Computed values

| formula | space group | system | method | result | measured |
|---|---|---|---|---|---|
| hcp Cu | - | - | EAM (force field) | polycrystalline shear modulus in the Voigt-Reuss-Hill approximation 45.04 GPa; VRH Young's modulus 122.3 GPa; C$_{11}$ 221.5 GPa; C$_{12}$ 127.5 GPa; C$_{13}$ 80.78 GPa; C$_{33}$ 264.9 GPa | Cu (Fm-3m): Young's modulus = 120 GPa (293 K, soft); Cu (fcc, Fm-3m): shear modulus = 46.4 GPa |
| CdI2-type HfS$_{2}$ | - | +2% equibiaxial strain in (0001) | DFT-LDA | volume 21.4 Å³/atom | - |
| ordered Al$_{0.125}$Ga$_{0.875}$P$_{0.125}$As$_{0.875}$ | No. 8 | - | MACE-MPA-0 (machine-learned potential) | polycrystalline shear modulus in the Voigt-Reuss-Hill approximation 34.40 GPa; VRH Young's modulus 88.94 GPa; Poisson's ratio from the Hill-averaged bulk and shear moduli 0.293; Vickers hardness (empirical model) 5.194 GPa; longitudinal wave velocity of the polycrystalline aggregate 4.965 km s⁻¹; polycrystalline transverse sound velocity 2.687 km s⁻¹ | - |
| KBiTi$_{2}$O$_{6}$ | No. 225 | at 8 GPa | DFT (r2SCAN) | unit-cell parameter a 7.685 Å; ρ$_{calc}$ 6.436 g/cm^3; average nearest-neighbor distance ⟨d$_{NN}$⟩ 2.080 Å; smallest first-neighbour distance of potassium 2.717 Å; longest K bond length in the first coordination shell 2.717 Å; change in cell volume -3.717 % | K0.5Bi0.5TiO3 (alloy, tetragonal, P4mm) at ambient pressure: density = 5.77 g/cm³ (ceramic, 298 K, X-ray density, powder XRD Rietveld) |
| NbRuCo | No. 74 | - | PET-OMat-S (machine-learned potential) | polycrystalline shear modulus in the Voigt-Reuss-Hill approximation 80.63 GPa; VRH Young's modulus 216.7 GPa | - |
| Al$_{3}$B$_{4}$N$_{6}$P | No. 44 | +2% equibiaxial strain in (100) | DFT (PBE) | longest B bond length in the first coordination shell 1.723 Å; strain perpendicular to the (100) plane -0.861 % | - |
| ordered Ge$_{0.7}$Si$_{0.3}$ | No. 160 | -3% equibiaxial strain in (0001) | Tersoff (force field) | volume 20.8 Å³/atom | - |
| SnS | No. 62 | - | SevenNet-l3i5 (machine-learned potential) | volume 25.5 Å³/atom | volume = 24.54 Å³/atom (diffraction) |
| TaAl$_{2}$ | No. 180 | - | DFT (r2SCAN) | D(E) averaged from about 0.2 eV below to about 0.2 eV above E$_{F}$ 0.597 states/eV per atom | - |
| Zn$_{7}$S$_{4}$Se$_{3}$ | No. 160 | -0.75% equibiaxial strain in (0001) | DFT (PBEsol) | total energy per atom referenced to zero strain 1.214 meV atom⁻¹; mean in-plane stress σ$_{∥}$ (positive = tensile) -1.106 GPa | - |
| KMnI$_{3}$ | No. 194 | - | DFT (PBE) | ρ$_{calc}$ 3.971 g/cm^3; average nearest-neighbor distance ⟨d$_{NN}$⟩ 3.132 Å; unit-cell parameter a 8.158 Å; cell parameter along the c axis 6.888 Å; mean bond length between the K site and its 12 nearest neighbours 4.134 Å | - |
| SiSn | Fm-3m | -0.75% biaxial strain in the (001) plane | DFT (PBE) | volume 22.3 Å³/atom | - |